At the HSE06@PBE level, tantalum(V) oxide in Cm, No. 8 (uniaxial [001] strain of +4.5%) shows a calculated Eg^dir of 4.916 eV. In the lab, unstrained Ta2O5 (Amm2) shows a band gap of 4.0 eV (powder, diffuse reflectance).
According to r2SCAN meta-GGA, a sheet of SnHgBi4Te8 has an electron effective mass of 0.11 m_0.
At the SCAN level, Ge4N4SO in Cm, No. 8 shows a hole eff. mass (directional harmonic avg.) of 2.078 m_0.
At the DFT (PBEsol) level, TaMo3 in P4/mmm, No. 123 (at the lattice parameters of WMo3) (remark: doubtful) shows a Drude plasma energy ħω_p along the c axis of 8.057 eV.
According to r2SCAN meta-GGA, ordered InP0.5As0.5 in P-4m2, No. 115 (uniaxial [001] strain of +2.25%) has a lowest optical phonon frequency at Γ (imaginary shown as negative) of 63.39 1/cm.
At the DFT (PBEsol) level, LiNbO3-type manganese metastannate shows an atomic volume of 11.7 A^3/atom. Experiment gives MnSnO3 (R-3) a volume of 12.02 Å³/atom (diffraction).
At the vdW-DF-cx level, RhCo in R-3m, No. 166 shows a density of states N(E) averaged over approximately EF ± 0.4 eV of 1.443 states/eV per atom and a highest spin moment of any atom of 1.573 μ_B.
At the DFT (PBEsol) level, CdPbSe2 in R-3m, No. 166 (remark: without LO-TO splitting) shows a highest Γ-point phonon frequency of 152 1/cm.
According to DFT (PBE), In2Ga2PSb3 in Amm2, No. 38 ((001) biaxial strain, ε = +2.4%) has a strain-induced change in total energy of 6.890 meV per atom and a mean in-plane stress (negative in compression) of 1.441 GPa.
At the DFT-LDA level, MnCoNi6 in R-3m, No. 166 shows a calculated VBM–CBM gap of 0.00 eV.
At the DFT (PBE) level, cadmium selenide in P6_3mc, No. 186 shows an electron effective mass of 0.06 m_0. In the lab, CdSe (wurtzite, P63mc) shows an electron mass of 0.13 m_e (300 K).
At the PET-MAD-S 1.6+D3(BJ) (machine-learned potential) level, Mg6ZnO7 in R-3m, No. 166 shows an atomic volume of 9.2 A^3/atom.
According to PET-OMat-S (machine-learned potential), Fe5NiSnGe in Amm2, No. 38 has a lowest optical phonon frequency at Γ (imaginary shown as negative) of 76.42 1/cm.
At the DFT-LDA level, RbInZr2O6 in I-42m, No. 121 (under 6 GPa pressure) shows a calculated Eg^dir of 2.109 eV.
At the PW91 level, a sheet of Sb2S3 (+2% biaxial strain in its plane) shows a conduction band minimum below the vacuum level of 4.92 eV.
At the optB88-vdW level, Ba2Fe4S3Se3 in Amm2, No. 38 (remark: doubtful) shows a density of states N(E) averaged over approximately EF ± 0.4 eV of 0.662 states/eV per atom.
According to revTPSS, an atomically thin sheet of GeSb2S4 (remark: doubtful) has a conduction band minimum below the vacuum level of 4.89 eV.
According to SevenNet-0 (machine-learned potential), VHf2TaO8 in Cmm2, No. 35 has an atomic volume of 12.2 A^3/atom.
According to GFN1-xTB (tight binding), MoSSe in P-6m2 (remark: doubtful: it relaxed to a cell whose proportions differ from the given one's by over 8%) has a calculated VBM–CBM gap of 0.53 eV. Experiment gives MoSSe (P3m1) an optical gap of 1.78 eV (film, 1 layer, 0 K, photoluminescence of the neutral exciton).
At the GW (G0W0 from PBE) level, TeSe5 in C2, No. 5 shows a calculated VBM–CBM gap of 1.29 eV.
According to PBE+D3(BJ), HfSnS4 in P-3m1 (at 0.5 GPa) has a ΔV/V of -1.524 %.
At the DFT (PBEsol) level, YIn2N3 in P-3m1 shows an electron effective mass of 0.13 m_0.
According to DFT (PBEsol), Y2GeSiO7 in Cm, No. 8 (uniaxial [001] strain of +2%) has a maximum first-shell bond length around yttrium of 2.326 Å and an average transverse strain of -0.673 %.
According to DFT (PBE), beta-molybdenum digermanide (under biaxial strain of +1% in the (001) plane, other dimensions fixed) (remark: without LO-TO splitting) has a highest Γ-point phonon frequency of 244 1/cm.
According to DFT (PBEsol), TiW3 in R-3m, No. 166 has a (ρλ)_ab of 7.497 10⁻¹⁶ Ω m² and a ρλ along the c-axis of 5.835 10⁻¹⁶ Ω m².
At the DFT (PBEsol) level, SbGaBN3 in Cm shows an atomic volume of 10.9 A^3/atom.
At the HSE06@PBE level, GeBiSb3Te7 in P3m1 (remark: doubtful: the step to a band edge, which was taken from another method's bands, may not hold here) shows a calculated Eg^dir of 0.352 eV.
At the DFT (PBE) level, tetragonal AGS (space group Cc before optimization) shows a lowest optical phonon frequency at Γ (imaginary shown as negative) of 35.00 1/cm.
According to GFN1-xTB (tight binding), WMo3S6Se2 in P-6m2, No. 187 (uniaxial [11-20] strain of +0.75%) has an atomic volume of 18.1 A^3/atom.
At the DFT (PBE) level, Ti4Al2CN in P-3m1, No. 164 ((0001) biaxial strain, ε = -1%) shows a density of states N(E) averaged over approximately EF ± 0.2 eV of 0.449 states/eV per atom, a strain-induced change in total energy of 2.628 meV per atom and a mean in-plane stress (negative in compression) of -3.142 GPa.
According to TPSS, In2CO in P3m1, No. 156 has a density of states N(E) averaged over approximately EF ± 0.2 eV of 0.191 states/eV per atom and a ⟨vF⟩ of 4.223 10⁵ m/s.
At the r2SCAN meta-GGA level, ZrMoCSi in R3m, No. 160 shows a density of states N(E) averaged over approximately EF ± 0.2 eV of 0.304 states/eV per atom and a ⟨vF⟩ of 3.029 10⁵ m/s.